We ran DFT (r2SCAN) on Pb2SSe in Pmn2_1 and found that its cell parameter a is 4.294 Å, its unit-cell edge length b is 12.17 Å, its lattice constant c is 4.318 Å, its D_calc is 7.730 g/cc, its mean NN distance is 2.969 Å and its shortest nearest-neighbor distance is 2.926 Å.

We ran DFT (r2SCAN) on Bi substituting for Pb (next to 5 S and 1 Se) in Pb7SnS6Se2 in P-1 (1 in 14) and found that its cell parameter a is 4.264 Å, its unit-cell edge length b is 7.367 Å, its lattice constant c is 14.72 Å, its ⟨d_NN⟩ (dopant site, 6-fold coordination) is 2.893 Å and its relative variation of the volume per atom is 0.407 %.

We ran DFT (r2SCAN) on LaYGeSe in R3m and found that its cell parameter a is 4.265 Å, its lattice constant c is 21.02 Å, its D_calc is 5.708 g/cc, its mean NN distance is 2.968 Å and its shortest nearest-neighbor distance is 2.926 Å.

We ran DFT (r2SCAN) on B3AlNP3 in Amm2 and found that its cell parameter a is 3.194 Å, its unit-cell edge length b is 6.417 Å, its lattice constant c is 9.180 Å, its D_calc is 2.936 g/cc, its mean NN distance is 1.824 Å and its mean interatomic distance between phosphorus and its 3 nearest neighbouring atoms is 1.973 Å.

We ran DFT (r2SCAN) on W3Ir in Pm-3n and found that its cell parameter a is 4.998 Å, its D_calc is 19.79 g/cc, its mean NN distance is 2.573 Å and its mean interatomic distance between iridium and its 12 nearest neighbouring atoms is 2.794 Å.

When lutetium at the yttrium position (Lu_Y) (site 2 of 2) in SrY4Se5 in R-3m (25% Lu doping) is calculated with DFT (r2SCAN), the cell parameter a is 4.117 Å, the lattice constant c is 50.35 Å, the ⟨d_NN⟩ (dopant site, 6-fold coordination) is 2.835 Å and the relative variation of the volume per atom is -1.606 %.

When Mg substituting for Bi (site 1 of 3) in HfZr3Bi4 in Pmmn (1 in 16) is calculated with DFT (r2SCAN), the cell parameter a is 5.567 Å, the unit-cell edge length b is 11.11 Å, the lattice constant c is 6.636 Å, the ⟨d_NN⟩ (dopant site, 10-fold coordination) is 3.268 Å and the relative variation of the volume per atom is -0.787 %.

We ran DFT (r2SCAN) on Ba2SnTiO6 in Fm-3m and found that its cell parameter a is 8.132 Å.

We ran DFT-PBEsol on Ti2GeO6 in C2/c and found that its cell parameter a is 11.53 Å, its unit-cell edge length b is 12.28 Å and its lattice constant c is 5.898 Å.

We ran DFT (r2SCAN) on Hg8SeTe7 in P-42m and found that its cell parameter a is 6.527 Å and its lattice constant c is 13.04 Å.

We ran DFT (r2SCAN) on MgTi2C in R3m and found that its cell parameter a is 3.094 Å and its lattice constant c is 22.39 Å.

When In2Ga4PAs5 in Cm is calculated with DFT (r2SCAN), the cell parameter a is 13.53 Å, the unit-cell edge length b is 4.083 Å and the lattice constant c is 11.60 Å.

When copper at the indium position (Cu_In) in yttrium indium oxide in P6_3cm (substituted fraction x = 1/6) is calculated with hybrid DFT (HSE06), the cell parameter a is 6.263 Å, the lattice constant c is 12.03 Å, the ⟨d_NN⟩ (dopant site, 5-fold coordination) is 1.966 Å and the relative variation of the volume per atom is -2.223 %.

When Se substituting for I (site 2 of 2) in InSnI3 in Cmcm (1 in 18) is calculated with DFT-PBEsol, the cell parameter a is 4.472 Å, the unit-cell edge length b is 14.77 Å, the lattice constant c is 11.53 Å, the ⟨d_NN⟩ (dopant site, 4-fold coordination) is 2.934 Å and the relative variation of the volume per atom is -0.403 %.

We ran DFT (r2SCAN) on germanium at the phosphorus position (Ge_P) (site 4 of 4) in GaAl5P4As2 in Cm (substituted fraction x = 1/12) and found that its cell parameter a is 14.57 Å, its unit-cell edge length b is 3.917 Å, its lattice constant c is 9.375 Å, its ⟨d_NN⟩ (dopant site, 4-fold coordination) is 2.436 Å and its relative variation of the volume per atom is 0.879 %.

When LaY3Te4 in Cmmm is calculated with DFT (r2SCAN), the cell parameter a is 8.861 Å, the unit-cell edge length b is 12.50 Å and the lattice constant c is 4.408 Å.

When Sc4PdGa3 in Pmm2 is calculated with DFT (r2SCAN), the cell parameter a is 3.521 Å, the unit-cell edge length b is 4.194 Å and the lattice constant c is 10.47 Å.

We ran DFT-PBEsol on CsBe2I5 in C2 and found that its cell parameter a is 11.96 Å, its unit-cell edge length b is 6.059 Å and its lattice constant c is 8.181 Å.

We ran DFT (r2SCAN) on Bi2SO6 in C2/c and found that its cell parameter a is 14.23 Å, its unit-cell edge length b is 4.230 Å, its lattice constant c is 8.191 Å and its cell angle beta (conventional cell) is 106.7 °.

When sulfur at the chlorine position (S_Cl) in rhombohedral yttrium oxychloride (substituted fraction x = 1/8) is calculated with r2SCAN+D3(BJ), the cell parameter a is 3.794 Å, the lattice constant c is 27.68 Å, the ⟨d_NN⟩ (dopant site, 3-fold coordination) is 2.792 Å and the relative variation of the volume per atom is -0.279 %.

When Zn5STe4 in Imm2 is calculated with hybrid DFT (HSE06), the cell parameter a is 4.249 Å, the unit-cell edge length b is 21.27 Å, the lattice constant c is 5.975 Å, the D_calc is 5.346 g/cc, the mean NN distance is 2.540 Å and the shortest nearest-neighbor distance is 2.368 Å.

When Fr2NbSeBr5 in I4mm is calculated with hybrid DFT (HSE06), the cell parameter a is 7.826 Å, the lattice constant c is 11.35 Å, the D_calc is 4.863 g/cc, the mean NN distance is 2.837 Å and the shortest nearest-neighbor distance is 2.305 Å.

When antimony at the niobium position (Sb_Nb) in cubic double perovskite strontium aluminum niobate (substituted fraction x = 1/4) is calculated with DFT (r2SCAN), the cell parameter a is 7.786 Å, the ⟨d_NN⟩ (dopant site, 6-fold coordination) is 1.972 Å and the relative variation of the volume per atom is -0.126 %.

When AgIn5 in Cmmm is calculated with DFT (r2SCAN), the cell parameter a is 4.571 Å, the unit-cell edge length b is 13.94 Å, the lattice constant c is 4.570 Å, the D_calc is 7.777 g/cc, the mean NN distance is 3.191 Å and the shortest nearest-neighbor distance is 3.191 Å.

When VNi2Ga in I4/mmm is calculated with DFT-PBEsol, the cell parameter a is 3.933 Å, the lattice constant c is 6.058 Å, the D_calc is 8.435 g/cc, the mean NN distance is 2.482 Å and the shortest nearest-neighbor distance is 2.482 Å.

As measured, Sc3In (Pm-3m) has a = 4.46 Å. We ran DFT-PBEsol on Cu3Au-type Sc3In and found that its cell parameter a is 4.462 Å.

When Zr substituting for Sc in ScNbAs in P4/nmm (1 in 8) is calculated with DFT (r2SCAN), the cell parameter a is 3.853 Å, the lattice constant c is 7.456 Å, the ⟨d_NN⟩ (dopant site, 5-fold coordination) is 2.818 Å and the relative variation of the volume per atom is -0.085 %.

We ran DFT (r2SCAN) on calcium at the rubidium position (Ca_Rb) in RbKAuSb in P2_1/m (substituted fraction x = 1/8) and found that its cell parameter a is 6.443 Å, its unit-cell edge length b is 6.700 Å, its lattice constant c is 6.790 Å, its ⟨d_NN⟩ (dopant site, 15-fold coordination) is 3.880 Å and its relative variation of the volume per atom is -2.282 %.

We ran hybrid DFT (HSE06) on CsRbAuCl in R3m and found that its cell parameter a is 4.960 Å, its lattice constant c is 24.83 Å, its D_calc is 4.245 g/cc, its mean NN distance is 3.467 Å and its shortest nearest-neighbor distance is 3.388 Å.

When chlorine at the selenium position (Cl_Se) (next to 3 W) in TaWS2Se2 in R3m (substituted fraction x = 1/8) is calculated with r2SCAN+D3(BJ), the cell parameter a is 3.307 Å, the lattice constant c is 36.98 Å, the ⟨d_NN⟩ (dopant site, 3-fold coordination) is 2.488 Å and the relative variation of the volume per atom is -2.089 %.

When chlorine at the selenium position (Cl_Se) (site 2 of 5) in Cd3Zn3Se5Te in P3m1 (substituted fraction x = 1/15) is calculated with DFT (r2SCAN), the cell parameter a is 4.264 Å, the lattice constant c is 20.78 Å, the ⟨d_NN⟩ (dopant site, 4-fold coordination) is 2.858 Å and the relative variation of the volume per atom is 2.148 %.

We ran hybrid DFT (HSE06) on SrCaPb2Te4 in P2/m and found that its cell parameter a is 8.007 Å, its unit-cell edge length b is 4.621 Å and its lattice constant c is 8.039 Å.